DFT results

DFT (LDA) run on CoP2U (I4/mmm) finished: net magnetic moment μ = 0.20 μ_B/atom
rev-vdW-DF2 run on BrH phase III, -1.2% (001) biaxial strain finished: atomic volume = 21.6 Å³ per atom; vs lab value: unstrained BrH (Cmc21): volume 23.36 Å³/atom (diffraction)
DFT-PBEsol run on Co2AgCu2In (P-6m2) finished: optical reflectance for 589 nm light = 55.16 %, optical constant n at 589 nm = 2.197, optical extinction coefficient at a wavelength of 589 nm = 3.062, optical constant n at 193 nm = 1.216, optical extinction coefficient at a wavelength of 193 nm = 1.998
hybrid DFT (HSE06) run on Mn2GeSe4 (I-42m), -0.8% uniaxial strain along [001] finished: net magnetic moment μ = 0.00 μ_B/atom
PBEsol+DMFT run on Ga5LuNi (P4/mmm) finished: largest persistent d-electron local moment in the paramagnet = 0.022 μ_B, maximum short-time (τ = 0) d-shell moment = 0.984 μ_B, mass enhancement m*/m = 1.047
DFT-PBEsol run on PuZn2 (Fd-3m) finished: DOS near E_F (about ±0.2 eV) = 1.766 states/eV per atom, spin polarisation of the electronic states near the Fermi level = 70.39 %, G_VRH = 36.04 GPa, polycrystalline Young's modulus (Hill) = 94.00 GPa, elastic modulus C11 = 151.4 GPa, elastic modulus C12 = 44.21 GPa
N12 run on MgZnSSe (Pm), -0.8% biaxial strain in the (001) plane finished: average ε_∞ = 5.125, polarization-averaged long-wavelength refractive index = 2.264
TM run on Bi2OSr4 (I4mm) (remark: doubtful: it includes the strain energy of another functional's geometry) finished: formation energy from the elements = -1.54 eV/atom
PET-OMat-S (machine-learned potential) run on Co2Hf2InIr2Pb (P-4m2) finished: atomic volume = 17.3 Å³ per atom
DFT (LDA) run on AgRu2Al3In (Amm2) finished: DOS near E_F (about ±0.4 eV) = 0.437 states/eV per atom
M06-SX run on Al2AsIn6P2Sb5 (Cm) finished: calculated E_gap = 0.71 eV
mBJ run on MnZnGa4O8 (F-43m) finished: net magnetic moment μ = 0.36 μ_B/atom
DFT (r2SCAN) run on Cu5S7Sn2 (C2) finished: atomic volume = 19.5 Å³ per atom; vs lab value: volume 19.59 Å³/atom (293 K, diffraction)
OFR2 run on MnO8Rh2W (Cmmm), -2.4% (100) biaxial strain finished: DOS near E_F (about ±0.4 eV) = 0.372 states/eV per atom, spin polarisation of the electronic states near the Fermi level = 9.73 %, largest atomic spin magnetic moment = 2.659 μ_B
DFT (r2SCAN) run on B2Ta3 (P4/mbm) finished: cell parameter a = 6.182 Å, length of lattice vector c = 3.288 Å, calculated density = 14.92 g/cm³, mean distance to the closest neighbouring atom = 2.240 Å; vs lab value: a = 6.184, c = 3.286 Å (tetragonal, U3Si2 type), density 15 g/cm³ (X-ray)
rev-vdW-DF2 run on S2Ta2Te4W (P3m1) finished: DOS near E_F (about ±0.2 eV) = 0.979 states/eV per atom
MEAM (force field) run on Mn3Fe3Co2Ni2 (P4mm) finished: elastic modulus C44 = 75.11 GPa, Voigt-Reuss-Hill Poisson ratio ν_VRH = 0.348, longitudinal wave speed c_L in a polycrystal = 5.586 km/s, polycrystalline transverse sound velocity = 2.695 km/s, Debye temperature from elastic constants = 398.1 K
rVV10 run on Cl12NiTa2 (P-1) finished: G_VRH = 15.26 GPa, polycrystalline Young's modulus (Hill) = 37.86 GPa, largest atomic spin magnetic moment = 1.473 μ_B, Voigt-Reuss-Hill Poisson ratio ν_VRH = 0.240
DFT (r2SCAN) run on ordered W0.5Mo0.5O3 (R3m) finished: atomic volume = 14.1 Å³ per atom
DFT-PBEsol run on Ag2BaGeSSe3 (Cm), ε_[100] = -2.25%, uniaxial finished: atomic volume = 24.8 Å³ per atom
SevenNet-0 (machine-learned potential) run on CCdCo2Rh (P4/mmm) finished: G_VRH = 64.23 GPa, polycrystalline Young's modulus (Hill) = 172.7 GPa, elastic modulus C11 = 296.1 GPa, elastic modulus C12 = 112.9 GPa, elastic modulus C13 = 119.5 GPa, elastic modulus C33 = 375.6 GPa
hybrid DFT (HSE06) run on AlFe3Pt12 (P4/mmm) (remark: not the ground state) finished: calculated E_gap = 0.00 eV
DFT (r2SCAN) run on O6PbSiTi2 (Fm-3m), at 8 GPa (remark: doubtful) finished: conduction-band effective mass = 0.31 m₀
hybrid DFT (HSE06) run on Ca2SiSe4 (Cmmm) finished: calculated direct band gap = 0.875 eV, median optical transition energy = 6.228 eV